Simulation summary

## tetragonal Al10Cu2NbTaTi2 (I4/mmm)
MACE-MPA-0 (machine-learned potential) results
formation energy from the elements: -0.3 eV per atom

## cubic calcium iron oxide CaFe7O12 (Im-3)
DFT (PBEsol) results
remark: not the ground state
formation energy from the elements: -1.5 eV per atom

## hexagonal FeO (iron(II) oxide) (P63/mmc), uud state
DFT (LDA) results
DOS near EF (about ±0.4 eV): 1.106 states/eV per atom
spin polarisation in the vicinity of the Fermi level: -20.91 %
highest spin moment of any atom: 3.232 μ_B
energy relative to the FM-initialized state: 66.04 meV per Fe atom
expt.: FeO (Fm-3m): ordered moment 4.03 μB (for Fe, for the composition Fe₀.₉₉O, at 8 K, by neutron diffraction, on a powder)

## orthorhombic Al2In3P3Sb2 (Imm2), +1% [100] uniaxial strain
DFT (r2SCAN) results
lattice parameter a: 4.286 Å
b: 4.243 Å
lattice parameter c: 29.74 Å
theoretical density: 4.513 g/cm^3
mean nearest-neighbor separation: 2.555 Å
smallest first-neighbour distance of aluminum: 2.435 Å

## cubic cesium barium phosphide CsBaP (F-43m)
SCAN+rVV10 results
formation energy from the elements: -0.7 eV per atom

## C49 titanium disilicide (Cmcm)
HSEsol results
calculated VBM–CBM gap: 0.0 eV
expt.: band gap 0 eV (C49, metallic, no gap)

## trigonal copper hafnium phosphide Cu2HfP2 (P-3m1), (0001) in-plane biaxial strain of -0.5%
DFT (PBEsol) results
DOS near EF (about ±0.2 eV): 0.133 states/eV per atom
E(ε) − E(0): 0.665 meV/atom
average in-plane stress (tensile positive): -1.422 GPa

## Ag12Al5In (P-62m)
DFT (r2SCAN) results
DOS near EF (about ±0.4 eV): 0.260 states/eV per atom

## monoclinic Hf-Co compound Hf2Co7 (C2/m)
hybrid DFT (HSE06) results
remark: doubtful: it relaxed to a cell whose proportions differ from the given one's by over 8%
DOS near EF (about ±0.2 eV): 0.321 states/eV per atom
spin polarisation in the vicinity of the Fermi level: 10.50 %
highest spin moment of any atom: 1.946 μ_B

## rhombohedral Sn5GeN8 (R-3m)
GLLB-SC results
me*: 0.12 m_0

## Mg6GeO8 (Fm-3m)
DFT (PBEsol) results
calculated VBM–CBM gap: 4.2 eV

## monoclinic tantalum zinc bromide Ta2ZnBr6 (C2/m)
rev-vdW-DF2 results
DOS near EF (about ±0.2 eV): 0.322 states/eV per atom

## monoclinic Pt3SSe3Te2 (Cm)
DFT (PBEsol) results
lattice parameter a: 19.84 Å
b: 3.826 Å
lattice parameter c: 4.986 Å
theoretical density: 9.734 g/cm^3
mean nearest-neighbor separation: 2.515 Å
β angle of the conventional unit cell: 90.68 deg

## Ag2SbAsSe4 (Imma)
DFT (r2SCAN) results
average volume per atom: 23 Å3/atom

## orthorhombic Ba-Sn-Bi compound BaSnBi2 (Cmcm)
MACE-MPA-0 (machine-learned potential) results
G_VRH: 6.81 GPa
E_VRH: 19.08 GPa
Poisson's ratio (Hill): 0.402
longitudinal wave speed cL in a polycrystal: 2.310 km s⁻¹
transverse acoustic velocity vT in polycrystalline form: 0.936 km s⁻¹
Debye temperature from elastic constants: 95.53 K

## tetragonal Ag-Ni-Al compound AgNi3Al4 (P4/mmm)
hybrid DFT (HSE06) results
bulk modulus B: 151 GPa

## monoclinic C4H9PO4S (Pc)
HSE03 results
calculated smallest valence-to-conduction band gap at the same k-point: 5.193 eV

## NaB6C (Amm2), +2% biaxial strain in the (001) plane
DFT (PBEsol) results
average volume per atom: 8 Å3/atom

## rhombohedral hafnium cobalt silicide HfCoSi (R-3m), in the VCoSi lattice
hybrid DFT (HSE06) results
DOS near EF (about ±0.2 eV): 0.282 states/eV per atom

## cubic Ti-Mo-Mn compound TiMoMn4 (F-43m), (001) in-plane biaxial strain of +0.8%
DFT (PBEsol) results
E(ε) − E(0): 1.293 meV/atom
average in-plane stress (tensile positive): 2.184 GPa

## monoclinic Y-Ni-Al-Tl compound Y2Ni6AlTl3 (C2/m), +3% biaxial strain parallel to (100), zero out-of-plane strain
DFT (r2SCAN) results
DOS near EF (about ±0.4 eV): 0.868 states/eV per atom
E(ε) − E(0): 19.61 meV/atom
average in-plane stress (tensile positive): 5.744 GPa

## orthorhombic Sc-Ir-Co-Ga compound Sc2IrCoGa4 (Amm2)
SG4 results
average volume per atom: 16 Å3/atom

## tetragonal CuPN2 (I-42d), (001) in-plane biaxial strain of +1.2%
PET-MAD-S 1.6 (machine-learned potential) results
average volume per atom: 10 Å3/atom

## Pb4S2SeTe (R-3m), R-3m order with 20% unlike pairs
SevenNet-0 (machine-learned potential) results
formation energy from the elements: -0.5 eV per atom

## tetragonal In2WOF5 (I4mm)
SevenNet-l3i5 (machine-learned potential) results
average volume per atom: 21 Å3/atom

## rhombohedral palladium cobalt copper oxide Pd4CoCu3O8 (R-3m)
DFT (PBEsol) results
magnetic moment: 0.1 μ_B/atom

## monoclinic Cr-Rh compound Cr3Rh7 (C2/m)
DFT (PBEsol) results
remark: not the ground state; without LO-TO splitting
highest optical phonon frequency at Γ: 254 cm-1

## monoclinic C7H8S (P21), under 4 GPa pressure
DD-r²SCANH results
calculated VBM–CBM gap: 5.8 eV

## InGaAl4Se6 (Cm)
HSE06+D3 results
smallest first-neighbour distance of gallium: 2.490 Å
longest Ga–X distance (X = first-shell neighbor): 2.506 Å

## cubic vanadium tin germanide V6SnGe (Pm-3)
MS-PBEl results
calculated VBM–CBM gap: 0.0 eV

## monoclinic hafnium tantalum titanium oxide HfTaTi2O8 (C2/m)
DFT (r2SCAN) results
DOS near EF (about ±0.4 eV): 0.240 states/eV per atom
spin polarisation in the vicinity of the Fermi level: 80.08 %
highest spin moment of any atom: 0.431 μ_B

## monoclinic hafnium zirconium titanium nitride HfZrTiN3 (P21/m)
DFT (r2SCAN) results
formation energy from the elements: -2.0 eV per atom